compound & space group & system & experiment & functional & remark & result \\
\hline
Ca$_{2}$Pd$_{6}$Ga & C2/m, no. 12 & indium substituting for palladium (11-fold site), 1 out of 24 & - & HSE06 & - & substitution energy -0.26 eV \\
Pb$_{4}$SnSeTe$_{4}$(1 1 0) & I4mm, no. 107 & slab thickness = 12.7 Å & - & HISS & - & ionization potential 4.72 eV \\
Cs$_{2}$ScCoBr$_{6}$ & P$\bar{3}$m1, no. 164 & neutral interstitial cesium, supercell size: 30 atoms, reference: pure elements & - & PBEsol & - & formation energy 1.07 eV \\
Ta5W4Zn & P4/mmm & (101) surface, 6.3 Å film & - & r²SCAN & - & work function 4.01 eV \\
Zr$_{2}$PtSi$_{2}$ & Immm, no. 71 & - & - & r²SCAN & - & lattice constant a 3.797 Å; lattice constant b 5.393 Å; lattice constant c 8.267 Å; density 8.509 g/cm³; mean distance to the nearest neighbour 2.551 Å; mean distance from Pt to its 4 nearest neighbours 2.430 Å \\
MoSe$_{2}$ (molybdenum diselenide) & Pa$\bar{3}$, no. 205 & - & MoSe2 (P63/mmc): formation enthalpy = -234.2 kJ/mol (powder, 298.15 K, fluorine-combustion calorimetry) & AM05 & doubtful: it includes the strain energy of another functional's geometry & formation energy -0.09 eV per atom \\
RhPdZnGa & P4mm, no. 99 & neutral palladium-on-zinc antisite, supercell size: 32 atoms, reference: pure elements & - & r2SCAN+D3(BJ)-ATM & - & formation energy 0.71 eV \\
In2Ga2AlSb5 & I-4m2 & Zn substituting for Ga, 1 in 6 & - & LDA & doubtful: it includes the strain energy of another functional's geometry & substitution energy 0.45 eV \\
delta-tungsten mononitride & P$\bar{6}$m2, no. 187 & lanthanum substituting for tungsten, La doping level: 25% & - & r2SCAN+rVV10+SOC & - & density of states within about 0.4 eV of the Fermi level 0.310 states/eV per atom \\
NiSbO2 & C2221 & neutral Sb vacancy, 32-atom cell, from the pure elements & - & r²SCAN & - & formation energy 0.10 eV \\
β-strontium cyanamide(11$\bar{2}$0) & - & slab thickness = 7.9 Å & - & SG4 & - & ionization potential 3.97 eV \\
high-pressure δ-vanadium pentoxide & - & ruthenium substituting for vanadium, 1 out of 8 & - & HSE06 & - & lattice constant a 11.92 Å; lattice constant b 4.661 Å; lattice constant c 5.334 Å; mean distance from the doped site to its 3 nearest neighbours 1.869 Å; change in volume per atom 0.833 % \\
InGa$_{6}$Sb$_{7}$ & P1, no. 1 & - & - & r²SCAN & - & lattice constant a 6.192 Å; lattice constant b 7.581 Å; lattice constant c 9.789 Å \\
Mn$_{2}$SSe$_{2}$ & R$\bar{3}$m, no. 166 & ultrathin sheet, 2 ML & - & HSEsol & - & net magnetic moment 1.60 μB per atom \\
zinc blende mercury selenide & - & - & - & HSEsol & - & computed gap between filled and empty levels 0.000 eV \\
InAuTi4N2 & #187 & neutral Ti_{Au} center, 32-atom cell, from the pure elements & - & vdW-DF3-opt1 & doubtful: it includes the strain energy of another functional's geometry & formation energy 0.75 eV \\
CaMnIrGe$_{2}$(1 0 0) & I$\bar{4}$m2, no. 119 & slab thickness = 4.0 Å & - & LDA & - & work function 3.56 eV \\
Hf$_{3}$Nb$_{2}$C$_{3}$N$_{2}$(1 1 0) & I4/mmm, no. 139 & slab thickness = 9.0 Å & - & HSE06 & doubtful: it includes the strain energy of another functional's geometry & surface energy 1.56 J/m² \\
Sn3Si5 & Pm & Er substituting for Sn (site 1 of 3), 1 in 12 & - & HISS & doubtful & net spin moment of the cell 2.75 μB; largest spin moment on one atom 2.975 μB \\
HfS2Br2 & C2/m & sheet, 2 layers & - & HSE12 & - & ionization potential 6.91 eV \\
Sc$_{4}$ZrNi$_{2}$Bi & Fmmm, no. 69 & magnesium substituting for bismuth, 1 out of 4 & - & LDA & - & density of states within about 0.4 eV of the Fermi level 1.186 states/eV per atom \\
TiB & Cmcm & - & - & PBEsol & - & density of states within about 0.2 eV of the Fermi level 0.532 states/eV per atom; mean Fermi velocity 3.740 10⁵ m/s \\
Y$_{8}$PtGe$_{3}$Te$_{4}$ & R$\bar{3}$m, no. 166 & lutetium substituting for yttrium (next to 3 Ge and 3 Te), 1 out of 16 & - & r²SCAN & - & lattice constant a 8.442 Å; lattice constant c 21.34 Å; mean distance from the doped site to its 6 nearest neighbours 2.993 Å; change in volume per atom -0.387 % \\
Sr2SiF8 & C2/m & (001) surface, 8.7 Å film & - & HSE06 & - & computed band gap 7.27 eV \\
Ti$_{2}$Ge & P31m, no. 157 & - & - & PBEsol & - & density of states within about 0.4 eV of the Fermi level 0.712 states/eV per atom \\
V8Ga4BC3 & R3m & - & - & LDA & doubtful: it includes the strain energy of another functional's geometry & formation energy -0.52 eV per atom \\
PbCdSnTe$_{3}$(1 0 0) & Imm2, no. 44 & slab thickness = 6.6 Å & - & vdW-DF2 & - & work function 4.85 eV \\
NbRhPtPd & I$\bar{4}$m2, no. 119 & iridium substituting for rhodium, Ir doping level: 20% & - & optB86b-vdW & - & density of states within about 0.4 eV of the Fermi level 0.709 states/eV per atom \\
Ti$_{3}$RhPt$_{2}$ & - & (110) thin film, ~8 Å thick ({110} of the parent tetragonal lattice), outermost Pt replaced by Ni & - & HSE06 & - & computed band gap 0.00 eV \\
In$_{3}$Te(0 0 1) & Pnma, no. 62 & slab thickness = 9.7 Å & - & r²SCAN & doubtful & surface energy 0.27 J/m² \\
MgRuCoSi & F$\bar{4}$3m, no. 216 & neutral silicon-on-magnesium antisite, 32-atom supercell & - & PBEsol & - & density of states within about 0.4 eV of the Fermi level 0.497 states/eV per atom \\
Rb$_{2}$KRhF$_{6}$(1 1 0) & Fm$\bar{3}$m, no. 225 & slab thickness = 12.6 Å & - & r²SCAN & - & computed band gap 2.39 eV \\